First-principles data

Crystal	Symmetry	Case	Functional	Remark	Result	lab value
AlCuRu	No. 164	-	PBEsol	-	density of states within about 0.2 eV of the Fermi level 0.594 states/eV per atom; shear modulus (Hill average) 81.45 GPa; Young's modulus (Hill average) 214.6 GPa; elastic constant C11 338.1 GPa; elastic constant C12 136.0 GPa; elastic constant C13 105.4 GPa	-
Hf3S8Sr2	No. 12	under an applied pressure of 4 GPa	r²SCAN	-	longest distance from S to its first shell of neighbours 2.918 Å; change in volume -6.140 %	-
PTiV	No. 189	-	PBEsol	-	density 5.456 g/cm³; mean distance to the nearest neighbour 2.428 Å; lattice constant a 6.452 Å; lattice constant c 3.287 Å; mean distance from the Ti site to its 11 nearest neighbours 2.692 Å	-
Hf3MgO4	No. 221	constrained to the MgHf3N4 lattice	WC	-	density of states within about 0.2 eV of the Fermi level 0.521 states/eV per atom	-
Co2Cu3Pt	No. 187	-	MACE-MPA-0 (machine-learned potential)	-	energy of formation 0.10 eV per atom	-
ordered GaSb0.75P0.25	No. 215	uniaxial [111] strain of -4.5%	LDA	-	volume 25.2 Å³ per atom	-
LiMg3O4Rb	No. 8	-	PBEsol	-	mean electron mass 0.36 electron masses	-
Cl6LiRb2Sb	No. 225	-	HSE06	-	calculated band gap 3.77 eV	-
CuPt2Zn	No. 47	-	r²SCAN+SOC	-	volume 13.8 Å³ per atom	-
Ag3In4ZnZr4	No. 44	-	PBEsol	-	calculated band gap 0.00 eV	-
ordered Cd0.25Zn0.75S0.25Te0.75	No. 160	-	Stillinger-Weber (force field)	-	volume 27.4 Å³ per atom	-
CrTa4	No. 166	-	r²SCAN	without LO-TO splitting	top optical phonon 227 cm⁻¹	-
ScPdNiIn	F-43m	-	HSE06	-	density of states within about 0.2 eV of the Fermi level 0.419 states/eV per atom; mean Fermi velocity 7.511 10⁵ m/s; shear modulus (Hill average) 47.30 GPa; Young's modulus (Hill average) 126.2 GPa; elastic constant C11 164.7 GPa; elastic constant C12 107.5 GPa	-
half-Heusler HfPdSn	F-43m	+2.4% biaxial strain in the (111) plane	revM11	-	calculated band gap 3.81 eV	-
Rb3SbTe3	No. 160	-	MACE-MPA-0 (machine-learned potential)	-	lowest optical phonon at the zone centre (negative if imaginary) 35.96 cm⁻¹	-
ordered Mg0.5Zn0.5O	No. 166	-	HLE16	-	calculated band gap 3.95 eV	Mg0.5Zn0.5O (alloy): band gap = 4.5 eV (film, metastable solid solution)
NiSnO2	P63/mmc	-	HISS	not the ground state	calculated band gap 0.00 eV	-
C2NaO2	No. 12	-	GW (G₀W₀@PBEsol)	-	calculated band gap 4.98 eV	-
Mg2NiPd	No. 225	constrained to the Mg2NiCu lattice	r²SCAN	doubtful: the cells may be in different spin or electronic states, so their differences needn't come from the stated change	density of states within about 0.2 eV of the Fermi level 0.442 states/eV per atom; mean Fermi velocity 6.368 10⁵ m/s; Drude plasma energy (mean over directions) 6.678 eV; resistivity times mean free path, ρλ (mean over directions) 9.302 10⁻¹⁶ Ω m²	-
InRbS2	No. 140	-	PET-OMAD-S (machine-learned potential)	-	lowest optical phonon at the zone centre (negative if imaginary) 61.63 cm⁻¹	-
ordered In0.25Al0.75P0.25As0.75	No. 25	under an applied pressure of 2 GPa	r²SCAN	-	lowest optical phonon at the zone centre (negative if imaginary) 60.19 cm⁻¹; mean electronic relative permittivity 8.583; long-wavelength refractive index (mean over directions) 2.930	-
ordered La3CuSi0.5Ge0.5Se7	No. 143	-	r²SCAN	-	mean electron mass 1.05 electron masses	-
Cu2NiW	No. 47	-	PBEsol	-	longitudinal speed of sound in a polycrystal 4.963 km/s; transverse speed of sound in a polycrystal 2.283 km/s; elastic Debye temperature 332.4 K	-
HgCN2	P21/c	-	r²SCAN+rVV10	-	volume 15.0 Å³ per atom	volume = 15.25 Å³/atom (diffraction)